* Ga2SeS, 2D sheet, +3% biaxial strain in its plane: r2SCAN effective mass of electrons 0.19 m_0
* YHfC4 (#47), +1% biaxial strain in the (001) plane: PBE density of states N(E) averaged over approximately EF ± 0.2 eV 0.206 states/eV per atom
* GST124 (#166), -0.75% uniaxial strain along [1-100]: PBEsol unit cell dimension c 38.91 Å, theoretical density 6.804 g/cm^3, average nearest-neighbor distance ⟨dNN⟩ 2.971 Å, shortest bond length from Te to its first coordination sphere 2.930 Å, longest center-to-vertex distance in the Te coordination polyhedron 3.244 Å, mean transverse strain ε_trans 0.278 %; vs experiment: unstrained GeSb2Te4 (stable, layered, R-3m): a = 4.24, c = 41.125 Å, density = 6.467 g/cm³ (calculated from lattice parameters)
* HfTi3Si4 (#6), Pm order with 40% unlike pairs: PET-OMAD-S (machine-learned potential) E − E(P21/m ordering) -0.397 meV atom⁻¹
* In4GaAs2Sb3 (Cm), -0.75% biaxial strain in the (100) plane: PBEsol longest center-to-vertex distance in the Sb coordination polyhedron 2.832 Å, out-of-plane strain ε⊥ for the (100) orientation 0.573 %
* Heusler Co2MnGa: PBE volume 11.7 Å³ per atom
* Ca2BiNbO6 (P4/mmm): PBE theoretical density 5.231 g/cm^3, average nearest-neighbor distance ⟨dNN⟩ 2.229 Å, lattice parameter a 4.245 Å, unit cell dimension c 8.421 Å, average distance from the Ca site to its 12 nearest neighbors 2.995 Å
* GeSiC2 (#187), P-6m2 order with 50% unlike pairs: LDA calculated band gap 1.42 eV
* NaPb5 (P-421m): PET-OMat-S (machine-learned potential) (remark: without LO-TO splitting) top zone-centre optical mode 158 cm^-1
* Cd3MnSe4 (#25): PBEsol formation energy from the elements -0.49 eV per atom
* TiInN2 (P4/mmm): r2SCAN Debye temperature ΘD from the average sound velocity 596.1 K
* CdZnSSe (#25): Stillinger-Weber (force field) volume 23.7 Å³ per atom
* Cd8S2Se3Te3 (#6): PBEsol formation energy from the elements -0.43 eV per atom
* trigonal tellurium: PBE+D3(BJ) volume 32.1 Å³ per atom; vs experiment: volume = 33.77 Å³/atom (diffraction)
* SrPbHf2O6 (#123): LAK (remark: doubtful: it includes the strain energy of another functional's geometry) formation energy from the elements -3.32 eV per atom
* PbSi5C5Sn (#156), at 4 GPa: LDA volume 12.7 Å³ per atom